BiMgBaF [P4/nmm, tetragonal] | DFT-r2SCAN | volume 27 Å^3/atom
titanium trisulfide [Cmcm, orthorhombic], -1.5% biaxial strain in the (010) plane | DFT (LDA) | computed band-gap energy 0.0 eV; vs measured: unstrained TiS3 (P21/m): band gap = 0.9 eV (77 K, photocurrent spectroscopy)
AlCu2BSe4 [I-4, tetragonal] | mBEEF | CBM effective mass 0.17 m_0
BiCd2Ag3O6 [C2/m, monoclinic], -3% biaxial strain in the (010) plane, other dimensions held | HSE12 | computed minimum vertical band gap 1.481 eV | strain energy E_s 27.49 meV per atom | avg. in-plane stress (+ = tension) -10.09 GPa
SnGeTe2 [P4/mmm, tetragonal] | SCAN+rVV10 | volume 29 Å^3/atom
MgSO4 [I-4], +0.5% uniaxial strain along [001] | B1WC | computed band-gap energy 7.4 eV
TiNbCN [P-6m2, hexagonal] | DFT-r2SCAN | density ρ 6.400 g/cm3 | mean distance to the closest neighbouring atom 2.207 angstrom | lattice constant a 3.033 angstrom | c-axis lattice parameter 10.86 angstrom | ⟨d_NN⟩ (Ti site, 6-fold coordination) 2.181 angstrom
Cd2STe [Pmn21, orthorhombic], at 2 GPa | DFT-HSE06 | lattice constant a 4.342 angstrom | b-axis length 8.733 angstrom | c-axis lattice parameter 6.089 angstrom | density ρ 5.530 g/cm3 | mean distance to the closest neighbouring atom 2.590 angstrom | shortest bond length from Cd to its first coordination sphere 2.519 angstrom
Co3Al [Fm-3m] | DFT-PBEsol | lowest optical phonon frequency at Γ (imaginary shown as negative) 241.0 cm⁻¹
Ni4PdSc [F-43m, cubic], -3% uniaxial strain along [110] | DFT-PBEsol | volume 12 Å^3/atom
NbTa2LiO8 [Cm, monoclinic] | optB86b-vdW (remark: doubtful: it includes the strain energy of another functional's geometry) | energy relative to the composition-weighted average of LiNb3O8 and LiTa3O8 in their Cm forms 9.442 meV per atom
Ti2TaC3 [Immm] | DFT-r2SCAN | average DOS within approximately ±0.2 eV of the Fermi level 0.253 states/eV per atom | Drude ħω_p (rms average over x, y and z) 5.704 eV | ρ_0λ averaged over transport directions 10.85 10⁻¹⁶ Ω m²
GaZn3La4 [R-3m, rhombohedral] | DFT-PBEsol | C33 105.1 GPa | C44 23.35 GPa | ν (Hill average) 0.285 | longitudinal sound speed in the polycrystalline material 3.646 km/s | polycrystalline transverse sound velocity 2.000 km/s | θ_D^el 226.5 K
CdAu2Sr [R-3m, rhombohedral] | SevenNet-0 (machine-learned potential) (remark: without LO-TO splitting) | highest optical phonon frequency at Γ 122 cm⁻¹
In3Nb [I4/mmm, tetragonal] | BEEF-vdW | lowest optical phonon frequency at Γ (imaginary shown as negative) 83.00 cm⁻¹
MoAl2Ba3O9 [P-3m1, trigonal] | r2SCAN+D3(BJ)-ATM | maximum phonon frequency at Γ (simulation cell) 751.7 cm⁻¹